First-principles data

Within r²SCAN, Hf6AlGaN2 (Amm2, No. 38) is found to have an atomic volume of 16.4 Å³ per atom.
Within r²SCAN, Ti2Ta2Nb2C3 (C2/m, No. 12) (+0.75% biaxial strain in the (001) plane) is found to have an atomic volume of 13.8 Å³ per atom.
Bi2AlS4I (C2/m, No. 12) (+2% biaxial strain in the (001) plane) was studied in r²SCAN, where its atomic volume equals 27.1 Å³ per atom.
Within SCAN, KTlZn2P2 (P-3m1, No. 164) is found to have an atomic volume of 23.7 Å³ per atom.
In2AlGaSe4 (P1, No. 1) was studied in PBEsol, where its atomic volume equals 25.6 Å³ per atom.
W2Ru5Al (Amm2) was studied in PBEsol, where its atomic volume equals 14.0 Å³ per atom.
Experiment gives TiSi2 (Fddd) at ambient pressure a volume of 14.14 Å³/atom (diffraction). Within WC, C40 TiSi2 (P6222) (at 4.5 GPa) is found to have an atomic volume of 13.6 Å³ per atom.
USn (R-3m, No. 166) (+2.4% uniaxial strain along [0001]) was studied in HSE06 (remark: doubtful: it relaxed to a cell whose proportions differ from the given one's by over 8%), where its atomic volume equals 26.1 Å³ per atom.